Simulation summary

Calculations on a 2D sheet of BiSbTe3 (two layers, turned 180°, Te over a deeper Te) with HSEsol yield a theoretical smallest direct gap of 0.789 eV.
Calculations on Ag2CuSn [Pm] with DFT-PBE (remark: doubtful: it includes the strain energy of another functional's geometry) yield an energy of formation of 0.11 eV per atom.
With DFT-PBE, we obtain for PdPtCd4Zn2 [Pmm2] (2 + 2 superlattice) a volume of 17.9 Å³ per atom.
With SCAN, we obtain for a 2D sheet of PtSe2 (two layers, turned 180°, Se over a deeper Se) (remark: doubtful) an ionization potential of 5.13 eV.
With DFT-PBEsol, we obtain for A15 Nb3In a theoretical band gap of 0.00 eV. As measured, Nb3In (Pm-3n) has a band gap of 0 eV (a metal, no gap).
With DFT-PBEsol, we obtain for Ti4AlGaC2 [P-3m1] (2 + 2 superlattice) a density of states within about 0.4 eV of the Fermi level of 0.387 states/eV per atom.
Calculations on a 2D sheet of HfS2 (two layers, parallel, S over S) with PBE+D3(BJ) yield a binding energy of the two layers of 0.262 J/m².
Calculations on Cu2MnSnSe2S2 [Fmm2] (1 + 1 superlattice) with RPBE yield a net moment of 0.61 μB per atom.